First-principles data

r2SCAN+U run on Na2CaMnCl6 in R-3 (remark: the magnetic order is undecided) finished: largest atom-resolved magnetic moment = 4.52 Bohr magnetons, μ_0M = 0.23 T, energy of the lowest non-ferromagnetic order relative to the ferromagnetic state = 0.0 meV per magnetic atom
r2SCAN+U run on monoclinic Ca2MnPoO6 in No. 11 finished: largest atom-resolved magnetic moment = 3.05 Bohr magnetons, μ_0M = 0.00 T, magnitude of the spin polarization at the Fermi level = 0.0 %, energy of the lowest non-ferromagnetic order relative to the ferromagnetic state = -6 meV per magnetic atom
DFT-r2SCAN run on tetragonal EuCuF4 in No. 140 finished: largest atom-resolved magnetic moment = 6.37 Bohr magnetons, μ_0M = 0.84 T, magnitude of the spin polarization at the Fermi level = 100 %, energy of the lowest non-ferromagnetic order relative to the ferromagnetic state = -35 meV per magnetic atom
r2SCAN+rVV10 run on PbV2O5 in Pmmn finished: largest atom-resolved magnetic moment = 0.70 Bohr magnetons, μ_0M = 0.00 T, energy of the lowest non-ferromagnetic order relative to the ferromagnetic state = -11 meV per magnetic atom
DFT-r2SCAN run on hexagonal EuIr6B4 in No. 191 finished: largest atom-resolved magnetic moment = 6.54 Bohr magnetons, μ_0M = 0.00 T, magnitude of the spin polarization at the Fermi level = 0.0 %, energy of the lowest non-ferromagnetic order relative to the ferromagnetic state = -7 meV per magnetic atom
DFT-r2SCAN run on gamma-TiFeH2 in No. 65 finished: largest atom-resolved magnetic moment = 1.71 Bohr magnetons, μ_0M = 0.00 T, magnitude of the spin polarization at the Fermi level = 0.0 %, energy of the lowest non-ferromagnetic order relative to the ferromagnetic state = -108 meV per magnetic atom
DFT-PBE run on Fe7BC2 in Cmc21 finished: largest atom-resolved magnetic moment = 1.91 Bohr magnetons, μ_0M = 1.53 T, magnitude of the spin polarization at the Fermi level = 38 %, energy of the lowest non-ferromagnetic order relative to the ferromagnetic state = 74 meV per magnetic atom
DFT-r2SCAN run on trigonal Y2NbBe4S in No. 156 finished: largest atom-resolved magnetic moment = 0.22 Bohr magnetons, μ_0M = 0.07 T, magnitude of the spin polarization at the Fermi level = 39 %
DFT-r2SCAN run on CaMnIrO6 in P-31c finished: largest atom-resolved magnetic moment = 2.42 Bohr magnetons, μ_0M = 0.00 T
DFT-r2SCAN run on monoclinic AgIrF7 in No. 12 (remark: the magnetic order is undecided) finished: largest atom-resolved magnetic moment = 0.87 Bohr magnetons, μ_0M = 0.14 T, energy of the lowest non-ferromagnetic order relative to the ferromagnetic state = 0.0 meV per magnetic atom
r2SCAN+U run on BeMnAlO4 in P21 finished: largest atom-resolved magnetic moment = 3.34 Bohr magnetons, μ_0M = 0.00 T, energy of the lowest non-ferromagnetic order relative to the ferromagnetic state = -14 meV per magnetic atom
DFT-PBE run on cubic CeGa2 in No. 227 finished: largest atom-resolved magnetic moment = 0.79 Bohr magnetons, μ_0M = 0.18 T, magnitude of the spin polarization at the Fermi level = 69 %, energy of the lowest non-ferromagnetic order relative to the ferromagnetic state = 12 meV per magnetic atom; vs expt.: CeGa2 (P6/mmm): saturation moment per atom = 0.4667 μB
DFT-PBE run on orthorhombic Rb2Mn3S4 in No. 21 finished: largest atom-resolved magnetic moment = 3.74 Bohr magnetons, μ_0M = 0.27 T
r2SCAN+U run on monoclinic CsCoO2 in No. 15 finished: largest atom-resolved magnetic moment = 2.64 Bohr magnetons, μ_0M = 0.00 T, energy of the lowest non-ferromagnetic order relative to the ferromagnetic state = -9 meV per magnetic atom; vs expt.: ordered moment = 3.09 μB (for Co, at 2 K, by neutron diffraction, on a powder)
DFT-r2SCAN run on tetragonal Ba2Mn3CoAs4 in No. 132 finished: largest atom-resolved magnetic moment = 3.89 Bohr magnetons, μ_0M = 0.00 T, energy of the lowest non-ferromagnetic order relative to the ferromagnetic state = -211 meV per magnetic atom
r2SCAN+U run on triclinic MnWO5 in No. 2 finished: largest atom-resolved magnetic moment = 2.52 Bohr magnetons, μ_0M = 0.00 T, energy of the lowest non-ferromagnetic order relative to the ferromagnetic state = -9.2 meV per magnetic atom